fluorite calcium difluoride, +2.25% shear strain between [001] and [110] by r2SCAN meta-GGA (remark: without LO-TO splitting) => maximum zone-center phonon frequency (no LO-TO splitting) 332 1/cm; vs experiment: unstrained CaF2 (fluorite, Fm-3m): highest zone-centre phonon 320 cm⁻¹ (Raman spectroscopy)
cubic RuTiBa2O6 (Fm-3m, cubic) by MACE-MPA-0 (machine-learned potential) (remark: without LO-TO splitting) => maximum zone-center phonon frequency (no LO-TO splitting) 691 1/cm
In4P3As (Amm2) by DFT (PBEsol) (remark: without LO-TO splitting) => maximum zone-center phonon frequency (no LO-TO splitting) 316 1/cm
hexagonal ordered NiS0.5Se0.5 (P-6m2, hexagonal), at 3 GPa by DFT (PBEsol) (remark: without LO-TO splitting) => maximum zone-center phonon frequency (no LO-TO splitting) 255 1/cm
monoclinic Ni3Fe5 (C2, monoclinic) by PET-OMat-S (machine-learned potential) (remark: without LO-TO splitting) => maximum zone-center phonon frequency (no LO-TO splitting) 307 1/cm
cubic NbAg3S4 (P-43m, cubic) by MACE-MPA-0 (machine-learned potential) (remark: without LO-TO splitting) => maximum zone-center phonon frequency (no LO-TO splitting) 374 1/cm
ZnSiAs2 (I-42d), on the lattice of CdSiAs2 by DFT (PBEsol) (remark: without LO-TO splitting) => maximum zone-center phonon frequency (no LO-TO splitting) 348 1/cm
monoclinic B4Al4NP7 (Cm, monoclinic) by SevenNet-0 (machine-learned potential) (remark: without LO-TO splitting) => maximum zone-center phonon frequency (no LO-TO splitting) 800 1/cm